face-centered cubic Rh, (111) slab, 6.5 Å thin film | DFT-r2SCAN | work function φ: 5.01 eV [expt.: work function 5.6 eV ((111) face)]
Na6CdCl8 in Fm-3m, neutral Na interstitial, 30-atom cell | DFT-PBE (remark: doubtful) | total spin moment per cell: 0.112 μB | largest local spin magnetic moment μ$_{spin}$: 0.039 μB
ordered Cd$_{0.5}$Zn$_{0.5}$O in P3m1, neutral Cd-on-Zn antisite defect (site 2 of 2), 32-atom supercell, elemental reference states | DFT-r2SCAN | energy of formation: 0.88 eV
TaAsBr in R3m, 2D form, 4L | DFT (LDA) (remark: doubtful) | work function φ: 3.91 eV
ordered Cd$_{0.5}$Hg$_{0.5}$Se$_{0.5}$Te$_{0.5}$ in R3m, Cl-on-Se substitution, 1/7 substitution | DFT-r2SCAN | substitutional energy: 0.25 eV
WTaS$_{4}$ in Pmma, 2D form, 2L | WC+SOC | work function φ: 5.90 eV
Hg$_{2}$Cd$_{4}$SSe$_{5}$ in Cm, neutral native S interstitial, 36-atom supercell, elemental reference states | PW91 (remark: doubtful: it includes the strain energy of another functional's geometry) | energy of formation: 1.53 eV
MgO in Fm$\bar{3}$m, (001) slab, 8.4 Å thin film | DFT-HSE06 | computed bandgap: 4.95 eV [expt.: bulk MgO (rocksalt, Fm-3m): band gap 7.77 eV (300 K)]
AlMo$_{4}$Mg in C2/m, neutral Mo-on-Mg antisite defect, 36-atom supercell | DFT-PBEsol | D(E) averaged from about 0.4 eV below to about 0.4 eV above E$_{F}$: 0.760 states/eV per atom
ordered Mg$_{0.2}$Cd$_{0.6}$Hg$_{0.2}$Te in Imm2 | DFT (LDA) | average electron effective mass: 0.04 mₑ
pyrite-type ZnSe$_{2}$, Br-on-Se substitution, 1/16 substitution | PBE+D3(BJ) | total spin moment per cell: 1 μB | largest local spin magnetic moment μ$_{spin}$: 0.652 μB
AuCoSi$_{2}$ in Pmn2$_{1}$, (010) slab, 11.0 Å thin film | DFT-PBEsol | work function φ: 4.71 eV
SnCdTl$_{2}$Te$_{4}$ in I$\bar{4}$2m, (100) slab, 13.0 Å thin film | PBE0@PBE | IP: 6.05 eV
Li2CdGeO4 in C2221 | HSE06@PBE | computed largest E$_{g}$ near the Fermi energy: 3.971 eV | computed occupied-unoccupied gap: 3.971 eV
B2 CoFe in Pm-3m, Pd substituting for Co, 6.25% Pd | DFT-PBE | D(E) averaged from about 0.4 eV below to about 0.4 eV above E$_{F}$: 0.744 states/eV per atom | spin polarization around the Fermi energy: -59.65 % | total spin moment per cell: 71.45 μB | largest local spin magnetic moment μ$_{spin}$: 2.796 μB
TiSiN2O in Cm | DFT-PBE | static ε$_{r}$: 15.2
FeB-type YNi in Pnma, (001) surface, 10.8 Å film | DFT-PBE | work function φ: 3.10 eV
ordered Sc$_{0.75}$In$_{0.25}$N in I4/mmm, Hg-on-In substitution, 1/4 substitution | MACE-MPA-0 (machine-learned potential) | substitutional energy: 2.60 eV
ordered In$_{0.75}$Ga$_{0.25}$P in P$\bar{4}$3m | GW (G0W0 from PBE) | computed bandgap: 1.39 eV [expt.: In0.75Ga0.25P (P63mc): band gap 1.6 eV (nanostructure, 10 K, photoluminescence assigned to band-to-band emission)]
TaTiBa$_{2}$O$_{6}$ in P4/mmm, neutral Ba vacancy, 30-atom supercell, elemental reference states | MACE-MPA-0 (machine-learned potential) | energy of formation: 2.22 eV
Al$_{4}$Sr in I4/mmm, (100) slab, 6.6 Å thin film | DFT-PBEsol (remark: doubtful) | D(E) averaged from about 0.2 eV below to about 0.2 eV above E$_{F}$: 0.557 states/eV per atom
ordered AlP$_{0.5}$As$_{0.5}$ in P3m1 | HSE06@PBE | computed largest E$_{g}$ near the Fermi energy: 2.319 eV | computed occupied-unoccupied gap: 2.319 eV
B$_{2}$NP in P3m1, (11$\bar{2}$0) slab, 5.8 Å thin film | DFT-PBE | nearest-neighbor distance averaged over all atoms: 1.570 angstrom | separation of the film's two opposite outermost atomic planes: 5.449 angstrom | separation of the closest pair of atoms: 1.447 angstrom
Hf3ZrMoWN6 in R3, neutral Mo vacancy, 48-atom cell | DFT-r2SCAN | D(E) averaged from about 0.4 eV below to about 0.4 eV above E$_{F}$: 0.309 states/eV per atom